DFT results

r²SCAN run on V4WRu in No. 65, (001)-plane biaxial strain: -1% finished: V/N = 13.4 Å3/atom
r2SCAN+SOC run on SrCu4P2 in No. 166 finished: V/N = 15.6 Å3/atom
BEEF-vdW run on Ta7NbMo4 in No. 139 finished: V/N = 17.4 Å3/atom
GGA-PBEsol run on WTiSi2 in No. 99 finished: V/N = 14.1 Å3/atom
PET-OMat-S+D3(BJ) (machine-learned potential) run on BI3 in P63/m, at 8 GPa finished: V/N = 26.5 Å3/atom [experiment: BI3 (P63/m) at ambient pressure: volume 38.48 Å³/atom (diffraction)]
HSE12 run on BaPt2Cu2 in No. 139 finished: V/N = 20.1 Å3/atom
r²SCAN run on alpha-tin in No. 227 finished: V/N = 35.4 Å3/atom [experiment: volume 34.19 Å³/atom (diffraction)]
GGA-PBEsol run on InGa2AlAs4 in No. 121 finished: V/N = 24.0 Å3/atom